Gd2CN2O2 in P-3m1, (0001) biaxial strain, ε_∥ = +1.6%, ε_⊥ = 0
functional: vdW-DF2
magnetic moment per atom: 2.00 μB per atom

Ti-Pd compound Ti3Pd5 in P4/mmm, pressurized to 5 GPa
functional: DFT (PBEsol)
N(E) within ~0.2 eV of E_F: 0.651 states/eV per atom

TaNb2Cr2N5 (tantalum niobium chromium nitride) in Imm2, pressurized to 10 GPa
functional: hybrid DFT (HSE06)
calculated bandgap energy: 0.00 eV

Fe3Al2Si (iron aluminum silicide) in P-3m1
functional: DFT (LDA)
remark: doubtful
formation enthalpy: -0.57 eV/atom

scheelite scandium vanadate, -2.4% strain applied along the [110] axis
functional: DSH
calculated E_g (direct): 4.759 eV
experiment: unstrained ScVO4 (I41/amd): optical gap = 3.49 eV (77 K, lowest band of the luminescence excitation spectrum)

In3Al3N5Sb in P3m1
functional: DFT (LDA)
N(E) within ~0.4 eV of E_F: 0.115 states/eV per atom

LaZrNO2 in I212121
functional: HSE06@PBE
calculated bandgap energy: 3.55 eV
experiment: LaZrNO2 (Pnma): band gap = 2.8 eV

SrCaTi2O6 (strontium calcium titanium oxide) in I-42m
functional: r²SCAN+rVV10
calculated E_g (direct): 2.594 eV

Zr-Ta compound Zr5Ta in P-62m, using the Ti5Ta cell parameters
functional: r²SCAN+rVV10
N(E) within ~0.2 eV of E_F: 1.044 states/eV per atom

Cu2TeI6 in R-3
functional: PET-MAD-S 1.6+D3(BJ) (machine-learned potential)
formation enthalpy: -0.37 eV/atom

Ba3Sc2Cu2O5S2 in I4/mmm, +0.5% biaxial strain parallel to (110)
functional: DFT (r2SCAN)
conduction-band effective mass: 0.46 m_0

Ta2Co3NiSi4 (tantalum cobalt nickel silicide) in P-4m2
functional: DFT (LDA)
remark: doubtful
wavenumber of the lowest-lying optical phonon at the Brillouin zone centre (negative if imaginary): 85.67 cm⁻¹

Cs3SbO4 in Imm2
functional: HLE17
calculated bandgap energy: 3.80 eV

Ta-Co-Ni-Al compound Ta8Co3NiAl12 in R-3m, pressurized to 5 GPa
functional: DFT (r2SCAN)
ΔV/V: -2.511 %

CaAg2Si2 (calcium silver silicide) in I4/mmm, -2.4% biaxial strain parallel to (100)
functional: DFT (r2SCAN)
V/N: 18.5 Å³/atom

cubic perovskite thallium manganese fluoride, -1% strain applied along the [001] axis
functional: mBJ
magnetic moment per atom: 0.00 μB per atom